{"compound": "Be2SeTe", "space_group": "I-42d", "method": "DFT-r2SCAN", "maximum phonon frequency [cm^-1]": 569, "average phonon wavenumber [cm^-1]": 300, "Debye temperature from the mean lattice vibrational frequency [K]": 575, "widest phononic band gap [cm^-1]": 222, "zero-point energy [meV/atom]": 55.7, "cV(298 K) [J/g·K]": 0.362}
{"compound": "N4Sc3Zr", "space_group": "Cmmm", "method": "DFT-r2SCAN", "axial strain εa (%) at a volume strain of 1%": 0.33, "relative change in lattice constant b (%) for a volume expansion of 1%": 0.34, "Δc/c (%) per 1% ΔV/V": 0.33}
{"compound": "LiOH·H2O", "space_group": "C2/m", "method": "r²SCAN+rVV10", "average on-site harmonic force constant for lithium [N/m]": 90, "average on-site harmonic force constant for oxygen [N/m]": 421, "average on-site harmonic force constant for hydrogen [N/m]": 238}
{"compound": "calcium-ferrite-type CaGa2O4", "space_group": "Pnma", "method": "DFT-r2SCAN", "average phonon frequency of the Ca atoms [cm^-1]": 254, "average phonon frequency of the Ga atoms [cm^-1]": 231, "average phonon frequency of the O atoms [cm^-1]": 452}
{"compound": "YbZnSn", "space_group": "P63mc", "system": "holes", "method": "r²SCAN + spin-orbit coupling", "remark": "The undoped crystal's own electrons and holes change the coefficient by 10 μV/K or more up to 10²¹ per cm³ at 300 K, up to 10²¹ at 600 K and up to 10²¹ at 900 K, and the second set's often at heavier doping and lower temperature too. Those values, of which some even have their sign reversed, hang on the overlap, and on giving electrons and holes the same relaxation time. r2SCAN can close a real gap", "S at carrier concentration 1e+18 cm⁻³ and T = 300 K [μV/K]": -58, "S at carrier concentration 1e+19 cm⁻³ and T = 300 K [μV/K]": -58, "S at carrier concentration 1e+20 cm⁻³ and T = 300 K [μV/K]": -59, "S at carrier concentration 1e+21 cm⁻³ and T = 300 K [μV/K]": -68}
{"compound": "B3Fe5", "space_group": "I4/mcm", "method": "DFT-r2SCAN", "αV/3 at 300 K [ppm/°C]": 7.6, "mean coefficient of linear thermal expansion from 300 to 1000 K [ppm/°C]": 8.8, "mean linear CTE at 300 K (full QHA) [ppm/°C]": 7.8, "electronic contribution to the CTE [ppm/°C]": -0.1, "thermodynamic Gruneisen parameter (300 K)": 1.35, "(∂P/∂T)_V at 300 K [MPa/K]": 4.9}
{"compound": "HgCdTe2", "space_group": "Pmn21", "system": "holes", "method": "r²SCAN + spin-orbit coupling", "remark": "The undoped crystal's own electrons and holes change the coefficient by 10 μV/K or more up to 10¹⁸ per cm³ at 300 K, up to 10¹⁹ at 600 K and up to 10²⁰ at 900 K, and the second set's often at heavier doping and lower temperature too. Those values, of which some even have their sign reversed, hang on the gap, and on giving electrons and holes the same relaxation time. r2SCAN usually makes a gap too narrow. HSE06 gives these bands a gap of 0.45 eV", "S at carrier concentration 1e+18 cm⁻³ and T = 600 K [μV/K]": -85, "S at carrier concentration 1e+19 cm⁻³ and T = 600 K [μV/K]": 232, "S at carrier concentration 1e+20 cm⁻³ and T = 600 K [μV/K]": 171, "S at carrier concentration 1e+21 cm⁻³ and T = 600 K [μV/K]": 52}
{"compound": "AgAuCl4", "space_group": "C2/c", "system": "holes", "method": "r²SCAN + spin-orbit coupling", "remark": "The undoped crystal's own electrons and holes change the coefficient by 10 μV/K or more up to 10¹⁸ per cm³ at 600 K and up to 10¹⁹ at 900 K, and the second set's often at heavier doping and lower temperature too. Those values, of which some even have their sign reversed, hang on the gap, and on giving electrons and holes the same relaxation time. r2SCAN usually makes a gap too narrow. HSE06 gives these bands a gap of 1.83 eV", "S at carrier concentration 1e+18 cm⁻³ and T = 600 K [μV/K]": 647, "S at carrier concentration 1e+19 cm⁻³ and T = 600 K [μV/K]": 538, "S at carrier concentration 1e+20 cm⁻³ and T = 600 K [μV/K]": 344, "S at carrier concentration 1e+21 cm⁻³ and T = 600 K [μV/K]": 163}
{"compound": "Zr6AlTe2", "space_group": "P-62m", "method": "DFT-r2SCAN", "rms displacement of Zr along c at 298 K [Å]": 0.081, "u_rms,⊥c(Zr, 298 K) [Å]": 0.081, "rms displacement of Al along c at 298 K [Å]": 0.072, "u_rms,⊥c(Al, 298 K) [Å]": 0.101, "rms displacement of Te along c at 298 K [Å]": 0.074, "u_rms,⊥c(Te, 298 K) [Å]": 0.078}
{"compound": "barium tungsten oxide-II", "system": "at 300 kelvin", "method": "DFT-r2SCAN", "3rd-order/2nd-order force ratio in percent for thermal displacements with classical statistics": 14, "4ph percentage of the scattering rate of heat-carrying modes": 12, "percentage of κ_lat carried by phonon coherences": 33}
{"compound": "Ba(C2H2O4)(C2O4)·2H2O", "space_group": "C2/c", "system": "holes", "method": "r²SCAN + spin-orbit coupling", "remark": "The holes are so heavy that they may hop rather than move in bands, which the calculation assumes", "S at carrier concentration 1e+18 cm⁻³ and T = 300 K [μV/K]": 780, "S at carrier concentration 1e+19 cm⁻³ and T = 300 K [μV/K]": 582, "S at carrier concentration 1e+20 cm⁻³ and T = 300 K [μV/K]": 383, "S at carrier concentration 1e+21 cm⁻³ and T = 300 K [μV/K]": 181}
{"compound": "AgNi2S4V", "space_group": "P-42m", "system": "at 600 kelvin", "method": "DFT-r2SCAN", "lattice thermal conductivity [W/mK]": 0.83, "lattice thermal conductivity without isotope scattering [W/mK]": 0.83, "lattice thermal conductivity including grain-boundary scattering (100 nm grains) [W/mK]": 0.69, "lattice component of thermal diffusivity [mm²/s]": 0.43, "CV [MJ/(m³ K)]": 1.94, "heat-capacity-weighted anharmonic linewidth (% of frequency)": 7.3}
{"compound": "SmVO4", "space_group": "I41/amd", "method": "DFT-r2SCAN", "phonon free energy at 50 K [meV/atom]": 71, "phonon free energy at 100 K [meV/atom]": 69, "phonon free energy at 200 K [meV/atom]": 59, "phonon free energy at 298 K [meV/atom]": 42, "phonon free energy at 600 K [meV/atom]": -46, "phonon free energy at 1000 K [meV/atom]": -218}
{"compound": "Cu2S2SiTe2Zn", "space_group": "C2", "method": "HSE06 + spin-orbit coupling", "electrical conductivity per relaxation time σ/τ of the undoped material in its most conductive direction at 900 K [×10¹⁸ per Ω m s]": 0.00021, "undoped conductivity-to-relaxation-time ratio in the second most conductive principal direction at 900 K [×10¹⁸ per Ω m s]": 0.00019, "smallest principal value of intrinsic σ/τ at 900 K [×10¹⁸ per Ω m s]": 0.00017}
{"compound": "CsCl-type caesium bromide", "method": "r²SCAN+rVV10 and r²SCAN", "frequency ω of the strongest infrared-active mode [cm^-1]": 78, "absolute infrared intensity of the most intense band [km/mol]": 98.7, "total integrated IR intensity [km/mol]": 98.7, "highest polar LO phonon frequency [cm^-1]": 116, "measured": "zone-centre LO phonon 112 cm⁻¹ (infrared reflectivity oscillator fit)"}
{"compound": "CaTi2O4-type magnesium chromite", "method": "r²SCAN+U", "volume per atom [Å³ per atom]": 9.4, "measured": "MgCr2O4 (Fd-3m): volume 10.32 Å³/atom (293 K, diffraction)"}